Calculated properties

BaTiN2 (I-42d), at 5 GPa
functional: PET-MAD-S 1.6 (machine-learned potential)
V/N: 16 Å³/atom

Ca3SSe2 (Immm, #71)
functional: r2SCAN
V/N: 25 Å³/atom

CoC2N2S2 (P-1)
functional: rVV10
V/N: 15 Å³/atom
lab value: CoC2N2S2 (C2/m): volume 16.55 Å³/atom (2 K, diffraction)

NaHS (P21/m, #11)
functional: r2SCAN
V/N: 17 Å³/atom

ordered Mg0.4Zn0.6S0.8Te0.2 (R3m, #160), (0001)-plane biaxial strain: +1.5%
functional: r2SCAN
V/N: 23 Å³/atom

SnSb2S2Te2 (R3m, #160), uniaxial [1-100] strain of +1.6%
functional: LDA
V/N: 27 Å³/atom

HfNbV2C4 (Pmm2, #25)
functional: HSE06
V/N: 10 Å³/atom

ordered Hg0.2Zn0.8Se0.4Te0.6 (R3m, #160)
functional: PBEsol
V/N: 27 Å³/atom

AgGaSe2 (P-4m2, #115)
functional: HSE06
V/N: 25 Å³/atom
lab value: AgGaSe2 (I-42d): volume 24.42 Å³/atom (diffraction)

SnZrI6 (R-3)
functional: AM05
V/N: 41 Å³/atom

Au3Pd2In (P-6m2)
functional: optB88-vdW
V/N: 18 Å³/atom

SrGa2Bi (P4/mmm, #123)
functional: vdW-DF3-opt1
V/N: 26 Å³/atom

Zr2VMo (Fm-3m, #225)
functional: BEEF-vdW
remark: not the ground state
V/N: 19 Å³/atom

Li2Ba2ZrS5 (C2/m, #12), (001)-plane biaxial strain: +0.5%
functional: r2SCAN
V/N: 24 Å³/atom

Ag3Te2 (P4mm, #99)
functional: MS1
V/N: 24 Å³/atom

Cu2ZnSiS4 (Pmn21), +2.25% uniaxial strain along [001]
functional: PBEsol
V/N: 18 Å³/atom
lab value: unstrained Cu2ZnSiS4 (Pmn21): volume 18.26 Å³/atom (296 K, diffraction)